Calculated properties

We ran rVV10 on TlPF$_{6}$ (space group No. 166) and found that its calculated band gap is 5.64 eV.

When CaCd$_{2}$Ag$_{2}$ (space group No. 139) is calculated with optB88-vdW, the average volume per atom is 23.8 A^3/atom.

We ran GAM on Ti2PtS2Se4 (space group P3m1) and found that its N(E) within ~0.2 eV of E$_{F}$ is 0.299 states/eV per atom.

We ran DFT-PBEsol on Zr$_{5}$Ni$_{3}$ (space group No. 123) (keeping the Ti$_{5}$Ni$_{3}$ lattice) and found that its N(E) within ~0.2 eV of E$_{F}$ is 0.830 states/eV per atom.

We ran LDA+SOC on alpha-ThSi2-type LaGe2 (space group I41/amd) (+1% uniaxial strain along [001]) (remark: doubtful) and found that its N(E) within ~0.2 eV of E$_{F}$ is 0.386 states/eV per atom.

When Zn$_{2}$Si (space group No. 164) is calculated with MACE-MPA-0 (machine-learned potential) (remark: doubtful: it relaxed to a cell whose proportions differ from the given one's by over 8%), the ΔH$_{f}$ is 0.19 eV/atom.

We ran hybrid DFT (HSE06) on Cs$_{2}$SrF$_{4}$ (space group No. 139) (biaxially strained by -1% in the (001) plane) and found that its average volume per atom is 24.0 A^3/atom.

When MgCdS2 (space group I-42d) is calculated with BLYP (remark: doubtful: it includes the strain energy of another functional's geometry), the ΔH$_{f}$ is -1.14 eV/atom.

When MgO (shear strain of +3% between the [001] and [110] directions) is calculated with DFT (LDA), the elastic strain energy is 3.933 meV per atom and the τ$_{shear}$ is 4.627 GPa.

We ran DFT-PBEsol on AgInSnTe$_{2}$Se$_{2}$ (space group No. 1) and found that its incompressibility is 28 GPa.

We ran DFT-PBEsol on Ga$_{3}$Al$_{5}$As$_{8}$ (space group No. 160) and found that its calculated minimum direct energy gap is 0.958 eV.

When Mo$_{3}$Ta$_{2}$NbC$_{6}$ (space group No. 164) is calculated with hybrid DFT (HSE06), the calculated band gap is 0.00 eV.

When α′-CoFe (biaxially strained by -2.4% in the (110) plane) is calculated with MEAM (force field), the average volume per atom is 11.3 A^3/atom. When unstrained CoFe (Pm-3m) is measured, the volume is 11.66 Å³/atom (diffraction).

When SrScInSnO$_{6}$ (space group No. 146) is calculated with SOGGA, the calculated minimum direct energy gap is 2.623 eV.

When Pt4S3Se5 (space group P3m1) (+2% biaxial strain in the (0001) plane) is calculated with HSE06+D3(BJ), the calculated band gap is 0.00 eV.

When BiAlO$_{2}$S (space group No. 99) is calculated with DFT (r2SCAN), the conduction-band effective mass is 0.40 mₑ.

We ran HSEsol on InAl2N3 (space group Imm2) (-0.5% biaxial strain in the (010) plane) and found that its calculated band gap is 2.90 eV.

We ran DFT (LDA) on CaY$_{2}$SnN (space group No. 123) and found that its average volume per atom is 20.9 A^3/atom.

When LaInSiGe (space group No. 156) is calculated with MACE-MPA-0 (machine-learned potential), the shear modulus (VRH average) is 21.61 GPa, the Hill-averaged Young's modulus is 58.10 GPa, the maximum zone-centre phonon frequency ω$_{max}$ of the modelled cell is 278.7 cm⁻¹, the ΔE$_{mix}$ vs. P$\bar{3}$m1 LaInSi$_{2}$ and P$\bar{3}$m1 LaInGe$_{2}$ is 10.01 meV per atom, the Hill-averaged Poisson ratio is 0.344 and the polycrystalline longitudinal sound velocity is 3.891 km/s.

When MgCd2ZnS4 (space group P-42m) is calculated with PET-OMAD-S (machine-learned potential), the shear modulus (VRH average) is 20.45 GPa, the Hill-averaged Young's modulus is 55.31 GPa, the C$_{11}$ is 78.96 GPa, the C$_{12}$ is 54.12 GPa, the C$_{13}$ is 54.45 GPa and the C$_{33}$ is 77.51 GPa.

We ran PET-MAD-S 1.6 (machine-learned potential) on Rb2NaInI4 (space group P2/m) and found that its ΔH$_{f}$ is -1.46 eV/atom.

We ran DFT (LDA) on TiNbRu$_{2}$ (space group No. 225) and found that its ΔH$_{f}$ is -0.46 eV/atom.

When Ti$_{3}$Pt$_{4}$ (space group No. 139) is calculated with hybrid DFT (HSE06), the N(E) within ~0.2 eV of E$_{F}$ is 0.493 states/eV per atom.

When K$_{2}$CaSnS$_{4}$ (space group No. 10) is calculated with hybrid DFT (HSE06), the calculated minimum direct energy gap is 1.551 eV.